Simulation summary

According to PBE0, Ag7PbP3S12 [P21/c] (remark: it relaxed far from the starting structure) has an atomic volume of 23 Å³/atom. When it is measured, the volume is 21.37 Å³/atom (293 K, diffraction).
According to r2SCAN meta-GGA, chalcopyrite CuGaS2 [I-42d] has a ΔHf of -0.7 eV/atom.
According to PET-OMATPES (a learned potential that was trained on r2SCAN), at its own relaxed structure and not DFT's, NaI [Fm-3m] has an atomic volume of 33 Å³/atom. As measured, it has a volume of 33.90 Å³/atom (diffraction).
According to r2SCAN with independent particles and r2SCAN's gap, scheelite-type LiGdF4 (on the r2SCAN structure) has a high-frequency dielectric constant of 2.43.
According to HSE06 hybrid DFT, chalcopyrite AgAlTe2 has a lattice parameter a of 6.384 Å and a cell length c of 12.092 Å. When it is measured, a = 6.309, c = 11.85 Å (chalcopyrite, 298 K).
According to DFT (PBE), rhombohedral Sb [R-3m] has a longitudinal elastic wave velocity of 3.22 km/s, a transverse acoustic velocity of 1.93 km/s and a T_Debye of 191 K. When Sb (R-3m) is measured, the longitudinal speed of sound is 3.14 km/s (298 K), the transverse speed of sound is 1800 m/s (α-As type) and the Debye temperature is 220 K (calorimetric).
According to LAK, C15 HfCo2 has a magnetization M of 0.7 μ_B/atom.
According to HSEsol, cubic Cu12Sb4S13 [I-43m] has a magnetization M of 0.1 μ_B/atom.
At the r2SCAN+D4 level, fluorite CdF2 [Fm-3m] (remark: without LO-TO splitting) shows a highest phonon wavenumber at q = 0 (without LO–TO splitting) of 317 cm^-1. When CdF2 (Fm-3m) is measured, the highest zone-centre phonon is 315 cm⁻¹ (300 K, Raman scattering).
According to revPBE, LiBO2 [P21/c] has a ΔHf of -2.3 eV/atom. Experimentally, LiBO2 (P21/c) has a formation enthalpy of -1032.2 kJ/mol, or -2.6745 eV/atom (298.15 K).
According to vdW-DF-cx, ilmenite FeTiO3 [R-3] has an atomic volume of 10 Å³/atom. Experiment gives it a volume of 10.53 Å³/atom (diffraction).
At the r2SCAN0 level, Cs2ZnGe3S8 [P21/c] (remark: it relaxed far from the starting structure) shows a lattice parameter a of 7.302 Å, a cell parameter along the b axis of 17.010 Å, a cell length c of 15.686 Å and a ∠(a, c) of 124.36 deg.